DFT results

crystal & symmetry & case & experiment & functional & remark & result \\
\hline
InP(110) slab & - & 10.5 Å film & surface energy 0.86 J/m² ((110) face, fracture surface energy) & SCAN & doubtful: it includes the strain energy of another functional's geometry & surface energy 0.73 J/m² \\
CdHg2Zn2Te5 & No. 44 & - & - & Stillinger-Weber (force field) & - & shear modulus (Hill average) 18.16 GPa; Young's modulus (Hill average) 48.32 GPa; highest zone-centre vibration of the computed cell 267.5 cm⁻¹; energy of mixing from Cd3Zn2Te5 and Hg3Zn2Te5 in the Imm2 structure 0.030 meV/atom; Poisson's ratio (Hill average) 0.330; longitudinal speed of sound in a polycrystal 3.256 km/s \\
ScIn2GaN4 & No. 156 & - & - & PBE0 & - & computed widest gap near the Fermi level 2.721 eV; computed gap between filled and empty levels 2.721 eV \\
CdCl2 & Pnnm & - & CdCl2 (R-3m): volume 24.94 Å³/atom (diffraction) & GGA-PBEsol & - & volume 24.3 Å³ per atom \\